ordered Ge$_{0.2}$Si$_{0.8}$ (R3m, no. 160), -2.25% uniaxial strain along [11-20] by PBEsol => average strain perpendicular to the loading direction 0.472 %
Fe3NiN (Pm-3m) by PBEsol => total magnetic moment per atom 1.53 μ_B/atom [lab value: saturation moment per atom = 1.43 μB (powder)]
TaW$_{5}$N$_{6}$ (Pm, no. 6), -0.8% biaxial strain in the (001) plane by PET-OMat-S (machine-learned potential) => mean atomic volume 10.4 Å³/atom
CeB6 (Pm-3m), +0.5% uniaxial strain along [111] by PBEsol+D3(BJ) => mean atomic volume 9.6 Å³/atom [lab value: unstrained CeB6 (Pm-3m): volume = 10.12 Å³/atom (165 K, diffraction)]
Sn4Ge3Si5 (Cm) by AM05 => mean atomic volume 27.6 Å³/atom
ordered SnGe$_{1.5}$Si$_{0.5}$N$_{4}$ (Cm, no. 8), +2.4% uniaxial strain along [001], other dimensions held by PBEsol => hole effective mass m$_{h}$* harmonically averaged over directions 0.821 m_e, energy relative to the unstrained structure 7.679 meV/atom, σ (uniaxial, tension positive) 9.567 GPa
Ba$_{3}$HfTi$_{2}$O$_{9}$ (Cm, no. 8) by MACE-MPA-0 (machine-learned potential) => mean atomic volume 13.9 Å³/atom
Zn2SSe (P3m1), -1.5% biaxial strain in the (0001) plane by PBE => calculated min. direct gap 1.701 eV